Calculated properties

Q: What does r2SCAN give for Ba2BiNbO6 (C2/m)?
A: The cell volume per atom is 15.8 Å³/atom.

Q: What does optB88-vdW give for trigonal InGa2Al3As6 (No. 156)?
A: The cell volume per atom is 24.8 Å³/atom.

Task: estimate the PET-OMAD-S (machine-learned potential) result for cubic Mo (No. 229).
Answer: cell volume per atom 15.3 Å³/atom
In experiments on it, the volume is 15.59 Å³/atom (diffraction).

Q: What does PBEsol+D3(BJ) give for SiS (Cmc21) (+3% biaxial strain in the (010) plane) (remark: doubtful: the cell's symmetry or starting geometry may have kept it from a lower structure)?
A: The cell volume per atom is 21.0 Å³/atom.

Task: estimate the PBEsol result for rhombohedral ZnO (No. 160).
Answer: cell volume per atom 11.9 Å³/atom
In experiments on ZnO (P63mc), the volume is 11.90 Å³/atom (293 K, diffraction).

Task: estimate the AM05 result for TiAl4 (R-3m).
Answer: cell volume per atom 16.3 Å³/atom

Q: What does r2SCAN give for monoclinic Na2Tl2Se5S (No. 8) (remark: doubtful: it relaxed to a cell whose proportions differ from the given one's by over 8%)?
A: The cell volume per atom is 28.9 Å³/atom.

Task: estimate the r2SCAN result for tetragonal InZr4Cu (No. 123).
Answer: cell volume per atom 21.0 Å³/atom